First-principles data

DFT-PBE run on K2Na2SiGeAs4 in C2 finished: volume = 28.6 A^3/atom
MS2 run on GaAl₄P₅ in I-4, neutral point defect V_{P} (next to 4 Al), vs. pure elements, 30 atoms/cell (remark: doubtful: it includes the strain energy of another functional's geometry) finished: formation energy E_f = 4.85 eV
DFT-PBEsol run on Ti (11-20) surface in P6/mmm, 9.0-Å-thick slab finished: vacuum work function = 4.47 eV; vs experimental value: Ti (P63/mmc): work function 4.33 eV
DFT-PBEsol run on β-ZrSi (001) surface, 13.1-Å-thick slab finished: density of electronic states g(E) within roughly 0.2 eV on either side of the Fermi level = 0.346 states/eV per atom